Calculations on orthorhombic GaZnNO [Pca21] (+1.5% [100] uniaxial strain) with r²SCAN yield a longest distance from Ga to its first shell of neighbours of 1.938 Å and a mean transverse strain of -0.445 %. Calculations on tetragonal GaHg2CuS4 [I-42m] with r²SCAN yield a bulk modulus of 69 GPa. Calculations on Mg3Pb5S8 [R3m] (on the lattice of Mg3Cd5S8) with r²SCAN yield a hole mass (harmonic mean over directions) of 0.697 m_e. Calculations on monoclinic Mo7W5 [P2/m] (under biaxial strain of -2% in the (001) plane) with r²SCAN (remark: doubtful) yield a density of states within about 0.4 eV of the Fermi level of 0.501 states/eV per atom. Calculations on PbB2F8 [P-3m1] with HSE yield a computed smallest direct gap of 7.980 eV. With GGA-PBEsol, we obtain for trigonal Zn5Hg3S7Se [P3m1] a hole mass (harmonic mean over directions) of 0.273 m_e. Calculations on monoclinic MnTiTe4 [C2/m] (under biaxial strain of -0.8% in the (100) plane) with rev-vdW-DF2 yield a net moment of 0.4 μB/atom. With MACE-MPA-0 (machine-learned potential), we obtain for monoclinic IrRb4S4 [C2/m] (remark: not the ground state) a bulk modulus of 19 GPa. With PBEsol+D3(BJ), we obtain for CuTlS2 [P-4m2] an energy of formation of -0.3 eV/atom. In experiments on CuTlS2 (phase not stated), the formation enthalpy is -98.6 kJ/mol (298 K, EMF). With r²SCAN+rVV10, we obtain for orthorhombic GaAlAsBi [Pmn21] a density of states within about 0.2 eV of the Fermi level of 0.018 states/eV per atom. Calculations on RhAl2 [Fm-3m] with DFT-LDA yield a density of states within about 0.2 eV of the Fermi level of 0.475 states/eV per atom and a mean Fermi velocity of 8.006 10⁵ m/s. Calculations on monoclinic AuNi7Ag2Ca2 [Pm] with r²SCAN yield a computed band gap of 0.0 eV. Calculations on trigonal W2AlTlO8 [P-3m1] with EV93 (remark: doubtful) yield a hole mass (harmonic mean over directions) of 2.719 m_e. Calculations on hexagonal AlNaAsH [P63mc] with DD-RSH-CAM yield a computed band gap of 3.0 eV. Calculations on HfTaAl [P63/mmc] (on the lattice of TiTaAl) with HSE yield a computed band gap of 0.0 eV. With r²SCAN, we obtain for cubic BiNa2Cs [Fm-3m] a volume of 35 Å³/atom. Calculations on Ge3Si3N8 [R3] (+3% uniaxial strain along [0001]) with PET-MAD-S 1.6 (machine-learned potential) yield an energy relative to the unstrained cell of 12.49 meV/atom and a uniaxial stress, positive in tension of 12.94 GPa. Calculations on Rb2CuCrI6 [P-3m1] with SevenNet-l3i5 (machine-learned potential) yield an energy of formation of -0.9 eV/atom. With GGA-PBEsol, we obtain for tetragonal Ni2Fe3 [P4/mmm] a net moment of 1.7 μB/atom. When Fe0.6Ni0.4 (alloy, Fm-3m) is measured, the saturation moment per atom is 1.673 μB (5 K, SQUID magnetometry). Calculations on rhombohedral YSc2B2N5 [R3m] (pressure: 1.5 GPa) with PET-MAD-S 1.6 (machine-learned potential) yield a volume of 11 Å³/atom. With GGA-PBEsol, we obtain for PdHgF6 [R-3] a volume of 14 Å³/atom. Calculations on Hf2Zr2Al3 [P6/mmm] (+2% biaxial strain in the (0001) plane) with LAK yield a density of states within about 0.2 eV of the Fermi level of 0.392 states/eV per atom. Calculations on monoclinic Sn4Sc5 [C2/m] with GGA-PBEsol yield a computed band gap of 0.0 eV. With SevenNet-l3i5 (machine-learned potential), we obtain for orthorhombic ZnZr2O [Cmcm] (remark: without LO-TO splitting) a top optical phonon of 516 cm-1. Calculations on B11 CuTi (shear strain of +2.25% between the [001] and [100] directions) with r²SCAN+D3(BJ)-ATM yield a computed band gap of 0.0 eV. With TASK, we obtain for orthorhombic ordered Co2Si0.5Ge0.5 [Pmn21] a density of states within about 0.4 eV of the Fermi level of 0.783 states/eV per atom, a spin polarisation near the Fermi level of -49.39 % and a largest spin moment on one atom of 1.288 μB. With GGA-PBEsol, we obtain for rhombohedral AuLiCl2 [R-3m] a computed band gap of 2.7 eV. With SOGGA, we obtain for tetragonal Ga4CuNi5 [P4/mmm] (under biaxial strain of -0.8% in the (001) plane) (remark: doubtful) an energy relative to the unstrained cell of 0.166 meV/atom. With HSE, we obtain for tetragonal Zn6AgHf [P4/mmm] a density of states within about 0.2 eV of the Fermi level of 0.238 states/eV per atom. With LAK, we obtain for Chevrel-phase AgMo6Se8 (remark: doubtful: it includes the strain energy of another functional's geometry) an energy of formation of -0.5 eV/atom. With HSE, we obtain for trigonal BeCd7S6Se2 [P3m1] (under biaxial strain of -2% in the (11-20) plane) a strain normal to the (11-20) plane of 2.408 %. Calculations on MgTiN2 [I41/amd] with PET-MAD-S 1.6 (machine-learned potential) yield a lowest optical phonon at the zone centre (negative if imaginary) of 104.4 cm⁻¹.